{"formula": "pyrite-type SiAs2", "sg": "Pa-3", "xc": "PBE", "lattice constant a [Å]": 6.102, "experiment": "a = 6.023 Å (diffraction)"}
{"formula": "tetraindium tritelluride (In₄Te₃)", "sg": "Pnnm", "xc": "HSEsol", "lattice constant a [Å]": 12.697, "lattice constant b [Å]": 15.592, "lattice constant c [Å]": 4.423, "experiment": "a = 12.756, b = 15.63, c = 4.441 Å (diffraction, on the paper's own axes)"}
{"formula": "LiCu3TiS4", "sg": "P-43m", "xc": "SCAN", "lattice constant a [Å]": 5.456, "experiment": "a = 5.506 Å (single crystal, 293 K, single-crystal X-ray diffraction)"}
{"formula": "C15 NbCo2", "sg": "Fd-3m", "xc": "optB88-vdW", "lattice constant a [Å]": 6.717, "experiment": "a = 6.75 Å (MgCu2 type (C15))"}
{"formula": "B2 rhodium aluminide", "sg": "Pm3̄m", "xc": "PBEsol", "lattice constant a [Å]": 2.973, "experiment": "a = 2.98 Å (CsCl type)"}
{"formula": "Th3P4-type La₃S₄", "xc": "r2SCANh", "lattice constant a [Å]": 8.749, "experiment": "a = 8.72 Å"}
{"formula": "Eu3Fe5O12", "sg": "Ia-3d", "xc": "HSEsol", "lattice constant a [Å]": 12.370, "experiment": "a = 12.498 Å (garnet)"}
{"formula": "Sc₃CrO₆", "sg": "R3̄", "xc": "RPBE", "lattice constant a [Å]": 8.896, "lattice constant c [Å]": 10.380, "experiment": "a = 8.82, c = 10.22 Å"}
{"formula": "CeB6", "sg": "Pm-3m", "xc": "r2SCAN", "lattice constant a [Å]": 4.127, "experiment": "a = 4.141 Å (simple cubic)"}
{"formula": "CsBi4Te6", "sg": "C2/m", "xc": "SCAN", "lattice constant a [Å]": 52.104, "lattice constant b [Å]": 4.418, "lattice constant c [Å]": 14.494, "cell angle β [degrees]": 100.89, "experiment": "a = 51.92, b = 4.402, c = 14.512 Å (single crystal, 293 K, single-crystal X-ray diffraction, on the paper's own axes)"}
{"formula": "carobbiite (potassium fluoride)", "xc": "B3LYP", "lattice constant a [Å]": 5.395, "experiment": "a = 5.34 Å (rock-salt, powder X-ray diffraction)"}
{"formula": "neodymium gallium oxide (NdGaO₃)", "sg": "Pnma", "xc": "rev-vdW-DF2", "lattice constant a [Å]": 5.571, "lattice constant b [Å]": 7.755, "lattice constant c [Å]": 5.444, "experiment": "a = 3.851 Å (perovskite, pseudocubic one-formula cell, on the paper's own axes)"}
{"formula": "cubic perovskite thallium manganese trichloride", "xc": "optB86b-vdW", "lattice constant a [Å]": 4.963, "experiment": "a = 5.025 Å (X-ray powder photographs)"}
{"formula": "NaV₂O₄", "sg": "C2/c", "xc": "vdW-DF-cx", "lattice constant a [Å]": 12.005, "lattice constant b [Å]": 5.574, "lattice constant c [Å]": 4.859, "cell angle β [degrees]": 105.66}
{"formula": "scheelite-type calcium molybdenum oxide", "sg": "I4₁/a", "xc": "vdW-DF2", "lattice constant a [Å]": 5.337, "lattice constant c [Å]": 11.683, "experiment": "a = 5.226, c = 11.43 Å (scheelite, 298 K, X-ray diffraction)"}
{"formula": "half-Heusler HfCoSb", "xc": "r2SCAN+D3", "lattice constant a [Å]": 6.001, "experiment": "a = 6.038 Å"}
{"formula": "rock-salt TmAs", "sg": "Fm-3m", "xc": "OFR2", "lattice constant a [Å]": 5.670, "experiment": "a = 5.719 Å (NaCl structure)"}
{"formula": "CsErZnTe₃", "sg": "Cmcm", "xc": "MS2", "lattice constant a [Å]": 4.353, "lattice constant b [Å]": 17.127, "lattice constant c [Å]": 11.507, "experiment": "a = 4.36, b = 16.706, c = 11.534 Å (153 K, diffraction, on the paper's own axes)"}
{"formula": "K₃Cu₃Th₂S₇", "sg": "Cmcm", "xc": "vdW-DF3-opt2", "lattice constant a [Å]": 4.032, "lattice constant b [Å]": 13.941, "lattice constant c [Å]": 24.537}
{"formula": "tetragonal silver indium disulfide", "xc": "HSEsol", "lattice constant a [Å]": 5.830, "lattice constant c [Å]": 11.228, "experiment": "a = 5.828, c = 11.19 Å (chalcopyrite, 298 K, low-temperature form)"}
{"formula": "K₂AgIn₃Se₆", "sg": "C2/c", "xc": "optB86b-vdW", "lattice constant a [Å]": 11.718, "lattice constant b [Å]": 11.714, "lattice constant c [Å]": 21.390, "cell angle β [degrees]": 98.14}
{"formula": "rhombohedral cesium tribromogermanate", "xc": "PBE+D3", "lattice constant a [Å]": 7.850, "lattice constant c [Å]": 9.816, "experiment": "a = 7.905, c = 9.976 Å (powder X-ray diffraction)"}
{"formula": "α′-NaV₂O₅", "xc": "RPBE", "lattice constant a [Å]": 3.626, "lattice constant b [Å]": 11.478, "lattice constant c [Å]": 5.337, "experiment": "a = 11.316, b = 3.611, c = 4.797 Å (alpha' high-temperature orthorhombic, 300 K, X-ray diffraction, on the paper's own axes)"}
{"formula": "langasite-type strontium tantalum gallium silicate", "xc": "revPBE", "lattice constant a [Å]": 8.487, "lattice constant c [Å]": 5.162, "experiment": "a = 8.293, c = 5.078 Å (diffraction)"}
{"formula": "LuNiSi3", "sg": "Cmmm", "xc": "r2SCAN+D3", "lattice constant a [Å]": 3.857, "lattice constant b [Å]": 20.672, "lattice constant c [Å]": 3.856}
{"formula": "Heusler Pd₂ZrAl", "sg": "Fm3̄m", "xc": "rev-vdW-DF2", "lattice constant a [Å]": 6.426, "experiment": "a = 6.406 Å (polycrystal, powder XRD)"}
{"formula": "RbPb₂Br₅", "sg": "I4/mcm", "xc": "AM05", "lattice constant a [Å]": 8.421, "lattice constant c [Å]": 15.291, "experiment": "a = 8.43, c = 14.5 Å (K3_4)"}
{"formula": "FeB-type lanthanum monosilicide", "sg": "Pnma", "xc": "revPBE", "lattice constant a [Å]": 8.500, "lattice constant b [Å]": 4.032, "lattice constant c [Å]": 6.093, "experiment": "a = 8.392, b = 3.999, c = 6.062 Å (X-ray diffraction, on the paper's own axes)"}
{"formula": "disodium telluride (Na₂Te)", "sg": "Fm3̄m", "xc": "vdW-DF2", "lattice constant a [Å]": 7.383, "experiment": "a = 7.314 Å (antifluorite)"}
{"formula": "defect chalcopyrite zinc gallium sulfide", "xc": "optB86b-vdW", "lattice constant a [Å]": 5.293, "lattice constant c [Å]": 10.401, "experiment": "a = 5.274, c = 10.44 Å (defect chalcopyrite, 298 K, structure uncertain)"}
{"formula": "rock salt sodium fluoride", "xc": "PBE", "lattice constant a [Å]": 4.701, "experiment": "a = 4.62 Å (298 K, x-ray diffraction)"}
{"formula": "Cu₆Sn₅", "sg": "C2/c", "xc": "revPBE+D3", "lattice constant a [Å]": 10.868, "lattice constant b [Å]": 7.204, "lattice constant c [Å]": 9.719, "cell angle β [degrees]": 98.69, "experiment": "a = 11.022, b = 7.282, c = 9.827 Å (on the paper's own axes)"}